DFT results

| crystal | space group | functional | result | measured |
|---|---|---|---|---|
| LiTlMgTe2 | P42/mmc | r2SCAN meta-GGA | cell volume per atom 30.3 Å³ per atom | - |
| rhombohedral GeClF3 | R3m, No. 160 | r2SCAN meta-GGA | net magnetic moment μ 0.00 μ_B/atom | - |
| cubic K2CaBeF6 | Fm-3m, No. 225 | DFT (PBE) | mass per unit volume 2.98 g/cm3; signed distance to the hull of all other phases (positive above) 166 meV atom⁻¹; atomization energy per atom 4.59 eV/atom | - |
| CrTaO4 | Cmmm | r²SCAN+U | net magnetic moment μ 0.00 μ_B/atom | - |
| rhombohedral Gd2O3 (gadolinium(III) oxide) | R-3c, No. 167 | DFT (PBE) | cell volume per atom 15.6 Å³ per atom | Gd2O3 (Ia-3): volume 15.80 Å³/atom (293 K, diffraction) |
| monoclinic BaFeOSI | C2/m, No. 12 | HSE06 hybrid DFT | calculated minimum direct energy gap 3.07 eV | - |
| Ca2Ni7ZnB2 | R-3m | r2SCAN meta-GGA | net magnetic moment μ 0.00 μ_B/atom | - |
| tetragonal Cs2CuAuBr6 | P42/mnm, No. 136 | r²SCAN+rVV10 | cell volume per atom 31.4 Å³ per atom | - |
| trigonal Mo5Se6Cl6 | P31m, No. 157 | r²SCAN+rVV10 | cell volume per atom 21.6 Å³ per atom | - |
| monoclinic Ag2TeS3 | Cc, No. 9 | r2SCAN meta-GGA | cell volume per atom 23.7 Å³ per atom | volume 22.90 Å³/atom (diffraction) |
| monoclinic Zn3Be2O5 | P21, No. 4 | DFT (PBE) | incompressibility 156 GPa | - |
| Li2YbSn | Fm-3m | r2SCAN meta-GGA | mass per unit volume 6.32 g/cm3; signed distance to the hull of all other phases (positive above) -21 meV atom⁻¹; atomization energy per atom 2.64 eV/atom; electronic DOS g(EF) 0.17 per eV per atom | - |